MACE-MPA-0 (machine-learned potential) run on ZrTiGe2 [Pmma] (remark: doubtful) finished: volume = 17.8 Å³ per atom
PET-OMat-S (machine-learned potential) run on YNiBi [F-43m, no. 216], constrained to the YPtBi lattice (remark: without LO-TO splitting) finished: highest zone-center phonon frequency = 135 cm⁻¹
HSE06 hybrid DFT run on ScNbO4 [P-4m2, no. 115], pressurized to 12 GPa finished: calculated band gap = 3.31 eV [measured: ScNbO4 (monoclinic wolframite-type, P2/c) at ambient pressure: band gap = 4.8 eV (powder, UV-vis diffuse reflectance)]
PET-MAD-S 1.6 (machine-learned potential) run on Sc3InB2N6 [C2, no. 5] finished: volume = 12.5 Å³ per atom
MACE-MPA-0 (machine-learned potential) run on RuNbO4 [I-4m2, no. 119] finished: lowest optical phonon at the zone centre (negative if imaginary) = -67.14 cm⁻¹
PET-OMat-S (machine-learned potential) run on Fe5Pt2Ni3 [P4/mmm, no. 123], under biaxial strain of -1% in the (001) plane finished: volume = 12.1 Å³ per atom
PBE+U run on LiHgMnF6 [C2/c] finished: lattice constant a = 5.446 Å, lattice constant b = 8.945 Å, lattice constant c = 10.12 Å, β of the conventional cell = 90.90 °
MACE-MPA-0 (machine-learned potential) run on CsKSnCl6 [P4_2/mmc, no. 131] finished: volume = 32.1 Å³ per atom
GGA-PBEsol run on Li6NBi [P-6m2] finished: volume = 15.0 Å³ per atom
GGA-PBE run on Ti8C5 [R-3m, no. 166], -3.6% equibiaxial strain in (0001), other strain components zero finished: mean distance to the nearest neighbour = 2.078 Å, shortest distance from C to its first shell of neighbours = 2.072 Å, longest distance from C to its first shell of neighbours = 2.114 Å
r2SCAN meta-GGA run on PrNi2Sb2 [I4/mmm, no. 139], pressurized to 1.5 GPa (remark: not the ground state) finished: net magnetic moment = 0.50 μB per atom
GGA-PBE run on B2 NiSi [Pm-3m, no. 221] finished: volume = 11.4 Å³ per atom [measured: NiSi (Pnma): volume = 12.15 Å³/atom (diffraction)]
MACE-MPA-0+D3(BJ) (machine-learned potential) run on MoSeTe [P6_3mc, no. 186] finished: bulk modulus = 49 GPa
RPBE run on PtPdNi2Si4 [Pm, no. 6], under biaxial strain of -3.6% in the (010) plane finished: volume = 13.7 Å³ per atom
GGA-PBE run on PtNi3Ge4 [Pm, no. 6], under biaxial strain of +3% in the (001) plane finished: longest distance from Ge to its first shell of neighbours = 2.954 Å, strain normal to the (001) plane = -3.389 %
PBE+D3(BJ) run on demicheleite-(Cl) (BiSCl) finished: calculated band gap = 1.80 eV [measured: band gap = 1.89 eV (experimental value quoted from Springer Materials)]
r2SCAN meta-GGA run on NbSiC2 [Pm, no. 6], under biaxial strain of +2.4% in the (001) plane finished: density of states within about 0.4 eV of the Fermi level = 0.305 states/eV per atom, energy relative to the unstrained cell = 13.21 meV/atom, mean in-plane stress, positive in tension = 7.359 GPa
MACE-MPA-0 (machine-learned potential) run on AlB2-type MgB2 [P6/mmm] finished: volume = 9.5 Å³ per atom [measured: volume = 9.68 Å³/atom (diffraction)]
DFT-LDA run on MgZnSe2 [R3m] finished: lattice constant a = 4.041 Å, lattice constant c = 19.94 Å, density = 4.374 g/cm³, mean distance to the nearest neighbour = 2.448 Å, shortest distance from Mg to its first shell of neighbours = 2.506 Å, longest distance from Mg to its first shell of neighbours = 2.553 Å
GGA-PBE run on Si2GeSb4 [P2_1/m, no. 11] finished: density of states within about 0.4 eV of the Fermi level = 0.354 states/eV per atom
GGA-PBE run on K3P [P6_3/mmc, no. 194], +1.8% shear deformation between [1-100] and [0001] finished: energy relative to the unstrained cell = 0.191 meV/atom, shear stress = 0.094 GPa
HSE06@PBE run on wurtzite CdS finished: calculated band gap = 2.12 eV [measured: band gap = 2.4 eV (295 K)]
r2SCAN meta-GGA run on TiCd [P4/nmm] finished: volume = 18.8 Å³ per atom [measured: volume = 18.88 Å³/atom (diffraction)]
LDA (VWN) run on BiGaO3 [P63/mmc] finished: calculated smallest direct gap = 1.700 eV